First-principles data

1. zircon-type LuPO4 (I41/amd): revPBE C33 347 GPa, C44 71.8 GPa, C66 22.7 GPa; vs experiment: C33 382 GPa (Brillouin scattering), C44 84.6 GPa (Brillouin scattering), C66 21.7 GPa (Brillouin scattering)
2. Ca₃Fe₂O₁₂Si₃ garnet: optB86b-vdW C33 262 GPa, C44 75.3 GPa, C66 75.3 GPa; vs experiment: C44 85 GPa (andradite, garnet, single crystal, 298 K, 96 mol% andradite)
3. Br₃CsMn (No. 194): r2SCAN+D3 C33 44.5 GPa, C44 4.2 GPa, C66 10.5 GPa; vs experiment: C33 39.3 GPa (single crystal, 298 K, ultrasonic phase comparison), C44 2.9 GPa (single crystal, 298 K, ultrasonic phase comparison)
4. rock-salt NaCl (Fm-3m): BLYP C33 41.4 GPa, C44 12.7 GPa, C66 12.7 GPa; vs experiment: C44 13.3 GPa (single crystal, 295 K), C66 12.8 GPa (single crystal)
5. zinc-blende AlP (F-43m): r2SCAN+rVV10 C33 138 GPa, C44 66.5 GPa, C66 66.5 GPa
6. H₄Mg₁₀O₁₈Si₃ (No. 34): BEEF-vdW C33 259 GPa, C44 79.3 GPa, C66 80.5 GPa
7. AlCTi₂ MAX phase (No. 194): revPBE C33 262 GPa, C44 106 GPa, C66 118 GPa
8. pyrochlore O₇Ti₂Yb₂: r2SCAN+rVV10 C33 372 GPa, C44 106 GPa, C66 106 GPa
9. tetragonal CsPb2Br5 (I4/mcm): revPBE C33 10.1 GPa, C44 3.2 GPa, C66 9.0 GPa
10. brucite Mg(OH)2 (P-3m1): PBE+D3 C33 74.4 GPa, C44 28.8 GPa, C66 58.8 GPa; vs experiment: C33 46.3 GPa (brucite, trigonal, single crystal, 300 K, Brillouin scattering), C44 21.7 GPa (brucite, trigonal, single crystal, 300 K, Brillouin scattering)
11. rock-salt CHf: HSEsol C33 560 GPa, C44 197 GPa, C66 197 GPa; vs experiment: C44 180 GPa
12. rutile O₂Sn (No. 136): vdW-DF-cx C33 398 GPa, C44 89.4 GPa, C66 192 GPa; vs experiment: C33 449 GPa (single crystal, ultrasonic pulse superposition), C44 103.7 GPa (single crystal), C66 207.4 GPa (single crystal)
13. skutterudite As₃Rh: vdW-DF3-opt2 C33 230 GPa, C44 70.9 GPa, C66 70.9 GPa
14. O'3-NaNiO₂ (No. 12): PBE0 C33 223 GPa, C44 68.6 GPa, C66 95.4 GPa
15. Cd2SiO4 (Fddd): PBE C33 248 GPa, C44 22.5 GPa, C66 35.3 GPa
16. infinite-layer LaNiO₂: HSE06+D3 C33 281 GPa, C44 49.5 GPa, C66 96.6 GPa